Calculated properties

PET-OMat-S (machine-learned potential) run on hexagonal Mn5Si3 (P63/mcm) finished: cell volume per atom = 12 A^3/atom; vs observed: volume = 12.44 Å³/atom (diffraction)